DFT results

With HSE06@PBE, we obtain for MgO4Zn3 (#9) (-3% biaxial strain in the (001) plane, other dimensions held) a computed smallest direct gap of 3.313 eV. In experiments on Mg0.25Zn0.75O (alloy, wurtzite, P63mc), the band gap is 3.8 eV (film, 300 K, optical absorption).
With DFT (PBE), we obtain for Ca2ScVO6 (I4/m) (-2% biaxial strain in the (001) plane) a computed smallest direct gap of 1.733 eV.
With HSE06@PBE, we obtain for MoSe4W (#164) (+1.2% uniaxial strain along [11-20]) a computed smallest direct gap of 1.900 eV. In the lab, unstrained MoSe4W (alloy, P63/mmc) shows a smallest direct gap of 1.6 eV (80 K, reflectance).
Calculations on IrO4Ta (#14) (at 5 GPa) with HSE06@PBE yield a computed smallest direct gap of 2.055 eV.